First-principles data

Rb3K2LiBi2 [R-3m] by DFT-r2SCAN -> formation energy -0.52 eV per atom
WCr2PtP [P4/mmm] by DFT-HSE06 (remark: doubtful) -> formation energy 0.55 eV per atom
C16H16N2S4 [P-1] by r2SCAN+D3(BJ) -> formation energy -0.03 eV per atom
AuFeClBr3 [P1] by DFT-PBEsol -> formation energy -0.44 eV per atom
ordered In0.25Ga0.375Al0.375As [P3m1], P3m1 site ordering, fraction of unlike pairs = 30% by DFT-r2SCAN -> formation energy -0.47 eV per atom
Ba2Au2Te2Se [C2/m] by PBEsol+D3 (remark: doubtful: it includes the strain energy of another functional's geometry) -> formation energy -0.96 eV per atom
Nb2TiTa5 [Imm2] by MACE-MPA-0 (machine-learned potential) -> formation energy 0.02 eV per atom
Ag12Sn2BiP [I4/mmm] by BEEF-vdW (remark: doubtful: it includes the strain energy of another functional's geometry) -> formation energy 0.10 eV per atom
Zr3NbIn2C2 [P3m1] by WC (remark: doubtful: it includes the strain energy of another functional's geometry) -> formation energy -0.72 eV per atom
W4Te3 [R-3m] by PET-MAD-S 1.6 (machine-learned potential) (remark: doubtful: it includes the strain energy of another functional's geometry) -> formation energy 0.73 eV per atom
NbWAl2Rh2 [Imm2] by r2SCAN+rVV10 (remark: doubtful: it includes the strain energy of another functional's geometry) -> formation energy -0.45 eV per atom
Sc5InN6 [P4/mmm] by DFT-r2SCAN -> formation energy -1.82 eV per atom
NiC2O4 (nickelous oxalate) [P2_1/c] by WC (remark: doubtful: it includes the strain energy of another functional's geometry) -> formation energy -1.03 eV per atom; vs measured: formation enthalpy -857.1 kJ/mol (National Bureau of Standards tables' recommended value)
LiScInAl [Pmmm] by vdW-DF (remark: doubtful: it includes the strain energy of another functional's geometry) -> formation energy -0.33 eV per atom
Ag2CuSbS4 [I-42m] by PET-MAD-S 1.6 (machine-learned potential) -> formation energy -0.22 eV per atom
LuSbO4 [I4_1/amd] by DFT-r2SCAN -> formation energy -2.45 eV per atom
MnPd2Ni6 [C2/m] by PET-OMat-S (machine-learned potential) -> formation energy -0.03 eV per atom
Y2Pt4In3 [P-3m1] by DFT-HSE06 (remark: doubtful: it includes the strain energy of another functional's geometry) -> formation energy -0.94 eV per atom
CdZn3Se4 [I-42m] by DFT-PBEsol -> formation energy -0.63 eV per atom
Ni4BPb [P4/mmm] by PET-OMat-S (machine-learned potential) -> formation energy 0.02 eV per atom
ordered Ag2HgSi0.5Ge0.5Se2Te2 [C2] by mBEEF (remark: doubtful: it includes the strain energy of another functional's geometry) -> formation energy -0.22 eV per atom
ordered Zr0.8Ti0.2O [C2/m] by LAK (remark: doubtful: it includes the strain energy of another functional's geometry) -> formation energy -2.67 eV per atom
U3Si2C2 [I4/mmm] by DFT-r2SCAN (remark: doubtful: it includes the strain energy of another functional's geometry) -> formation energy -0.39 eV per atom
In7P2As2Sb3 [R3m] by MACE-MPA-0 (machine-learned potential) -> formation energy -0.15 eV per atom
MgMnRu4Ga2 [Immm] by DFT-r2SCAN (remark: doubtful: it includes the strain energy of another functional's geometry) -> formation energy -0.23 eV per atom
Fe5NiPt6 [Immm] by DFT-r2SCAN (remark: not the ground state) -> formation energy -0.33 eV per atom
Cs2TeCl4I2 [I4/m] by DFT-HSE06 -> formation energy -1.22 eV per atom
Cd8Ge [I4/mmm] by PET-MAD-S 1.6 (machine-learned potential) -> formation energy 0.08 eV per atom
Rh2Au4In7Sn [Pm] by PET-OMat-S (machine-learned potential) -> formation energy -0.23 eV per atom
Mo4Al3 [Fmmm] by DFT-HSE06 -> formation energy -0.11 eV per atom
Pd2Ni [I4/mmm], spins ferromagnetic by RPA@PBEsol (remark: doubtful: it includes the strain energy of another functional's geometry) -> formation energy -0.03 eV per atom
TiCo2Al [P4/mmm] by DFT (LDA) (remark: doubtful: it includes the strain energy of another functional's geometry) -> formation energy -0.57 eV per atom; vs measured: TiCo2Al (Fm-3m): formation enthalpy -220 kJ/mol (powder, 298 K, high-temperature direct synthesis calorimetry)